First-principles data

Crystal	Symmetry	Case	Functional	Result	observed
MgAgGaSe3	Cm	-	r2SCAN	formation energy -0.8 eV per atom	-
In3Al4AsP6	#160	-	PBEsol	calculated smallest direct gap 0.830 eV	-
TlVBr6	F-43m	-	PET-OMat-S (machine-learned potential)	formation energy -0.8 eV per atom	-
SrPb5Te6	C2/m	+1.5% biaxial strain in the (001) plane	PBEsol	hole mass (harmonic mean over directions) 0.202 m_e; energy relative to the unstrained cell 2.532 meV/atom; mean in-plane stress, positive in tension 0.796 GPa	-
NaZn4As3	#166	-1.6% strain applied along the [11-20] axis	PBEsol	density of states within about 0.2 eV of the Fermi level 0.065 states/eV per atom; energy relative to the unstrained cell 1.494 meV/atom; uniaxial stress, positive in tension -1.384 GPa	-
CeCu3B2	#191	-	PET-OMat-S (machine-learned potential)	elastic constant C44 103.5 GPa; Poisson's ratio (Hill average) 0.288; longitudinal speed of sound in a polycrystal 5.479 km/s; transverse speed of sound in a polycrystal 2.992 km/s; elastic Debye temperature 429.5 K	-
Cs3K2AgSb2	#166	-2.4% isotropic strain within the (10-10) plane	MVS	calculated smallest direct gap 2.018 eV	-
wadsleyite (magnesium orthosilicate)	-	at a pressure of 20 GPa	r2SCAN	volume 9 Å³ per atom	Mg2SiO4 (Imma) at ambient pressure: volume = 9.61 Å³/atom (diffraction)
Co5Pd	#123	+1.5% isotropic strain within the (110) plane	SevenNet-l3i5 (machine-learned potential)	energy relative to the unstrained cell 2.765 meV/atom; mean in-plane stress, positive in tension 2.451 GPa	-
BaMg2Si2O7	C2/c	+2% uniaxial strain along [100]	PBEsol	lowest optical phonon at the zone centre (negative if imaginary) 56.36 cm⁻¹; mean electronic relative permittivity 2.926; long-wavelength refractive index (mean over directions) 1.710	-
ordered TiS1.5Te0.5	#156	-	TM	density of states within about 0.2 eV of the Fermi level 0.350 states/eV per atom	-
SnPb2TeO4Br2	Amm2	-1.2% biaxial strain in the (100) plane	r2SCAN+SOC	calculated smallest direct gap 1.853 eV	-